Q: What does DFT (PBE) give for P_Si (site 5 of 5) in ordered Sn0.25Ge0.125Si0.625 (R3m) (1-in-20 replacement)?
A: The substitution energy is 0.3 eV.

Task: estimate the PBE+D3(BJ) result for Sb2Te3 (antimony telluride) (Pnma).
Answer: electron effective mass m* 0.20 m_e

Q: What does PBE+D3(BJ) give for Cd2PS6Sb (Cm)?
A: The direction-averaged hole mass m_h (harmonic mean) is 0.762 m_e.

Q: What does DFT (PBEsol) give for the AgAsFe(0 0 1) surface (P4/nmm) (film thickness 18.0 Å) (remark: doubtful)?
A: The surface energy γ is 0.9 J m⁻².

Q: What does DFT (PBEsol) give for Al8As6BInSb4 (Pm)?
A: The density ρ is 4.281 g/cc, the mean nearest-neighbor separation is 2.454 Å, the cell length a is 7.167 Å, the unit-cell parameter b is 4.107 Å, the c lattice constant is 17.02 Å and the angle between the a and c axes of the conventional cell is 98.38 degrees.

Task: estimate the DFT (PBEsol) result for the (1 0 0) surface plane of matlockite (ClFPb) (film thickness 8.1 Å).
Answer: surface energy γ 0.3 J m⁻²

Task: estimate the optB86b-vdW result for a two-dimensional (2D) nanosheet of BiInSe2Te (R3m) (1 layer thick).
Answer: electron affinity χ 5.0 eV

Task: estimate the MACE-MPA-0 (machine-learned potential) result for AuAg (P-6m2).
Answer: mean atomic volume 18 Å3/atom

Task: estimate the DFT (PBEsol) result for the Fe2Ge2La(1 0 0) surface (I4/mmm) (film thickness 10.2 Å) (remark: doubtful).
Answer: mean nearest-neighbor separation 2.442 Å, slab thickness between the outermost nuclei 8.515 Å and min. internuclear distance 2.245 Å

Task: estimate the DFT-LDA result for neutral V_Ga in ordered Ga0.25Al0.75As (P1) (pure-element reservoirs, 32-atom supercell) (remark: doubtful: it includes the strain energy of another functional's geometry).
Answer: defect formation energy 4.0 eV

Q: What does DFT (PBE) give for the (1 1 0) surface plane of SnS2 (tin disulfide) (I-42d) (film thickness 15.2 Å)?
A: The mean nearest-neighbor separation is 2.392 Å, the slab thickness between the outermost nuclei is 14.88 Å and the min. internuclear distance is 2.228 Å.

Task: estimate the DFT (PBEsol) result for neutral V_S in O1-lithium titanium disulfide (36-atom host supercell).
Answer: avg. 1NN radial relaxation around the defect (+ outward, − inward) 0.212 Å and largest displacement magnitude among host-lattice atoms 0.340 Å

Task: estimate the DFT (PBE) result for LaOS (Cmce) (remark: doubtful: it includes the strain energy of another functional's geometry).
Answer: formation energy -2.6 eV atom⁻¹

Task: estimate the DFT (PBEsol) result for the ordered Mg0.25Cd0.25Zn0.5S(11-20) surface (P3m1) (film thickness 3.9 Å).
Answer: mean nearest-neighbor separation 2.303 Å, slab thickness between the outermost nuclei 2.565 Å and min. internuclear distance 2.243 Å

Q: What does HSE06@PBE give for the (1 1 0) surface plane of griceite (lithium fluoride) (film thickness 9.9 Å)?
A: The ionisation energy is 9.0 eV.
Experimentally, LiF (Fm-3m) has an ionisation energy of 12.3 eV (approximate; called work function, vacuum level to valence band top).

Q: What does DFT (PBE) give for GeHfO8SiSn (P-1)?
A: The electron effective mass m* is 0.33 m_e.

Task: estimate the PBE0@PBE result for a two-dimensional (2D) nanosheet of ordered HfSe1.5S0.5 (Cm) (1 layer thick).
Answer: calculated minimum direct band gap 2.103 eV
Measurements on bulk HfSe1.5S0.5 (alloy, P-3m1) find a band gap of 1.35 eV (300 K, optical absorption edge).

Q: What does WC give for AlSi2 (R-3m)?
A: The mean atomic volume is 17 Å3/atom.

Task: estimate the PET-OMat-S (machine-learned potential) result for Si4C (R3m).
Answer: formation energy 0.2 eV atom⁻¹

Task: estimate the DFT (PBE) result for Cd2Mn3Te5 (R3m) (remark: not the ground state).
Answer: maximum atom-resolved spin moment 4.542 μ_B

Q: What does DFT (r2SCAN) give for NbSSe (P-6m2) (remark: doubtful)?
A: The DOS within ~0.4 eV of E_F is 0.671 states/eV per atom.

Q: What does DFT (r2SCAN) give for neutral V_O (next to 3 Mg and 3 Zn) in Mg2O3Zn (P21/m) (24-atom host supercell)?
A: The avg. 1NN radial relaxation around the defect (+ outward, − inward) is -0.047 Å and the largest displacement magnitude among host-lattice atoms is 0.324 Å.

Task: estimate the SCAN result for As_Si (6-fold site) in Ge2IrNi3Si2 (Pm) (with 25% arsenic).
Answer: DOS within ~0.4 eV of E_F 0.321 states/eV per atom

Q: What does DFT-LDA give for the CoNi2Si6(1 1 0) surface (Immm) (film thickness 9.3 Å) (remark: doubtful: it includes the strain energy of another functional's geometry)?
A: The surface energy γ is 1.5 J m⁻².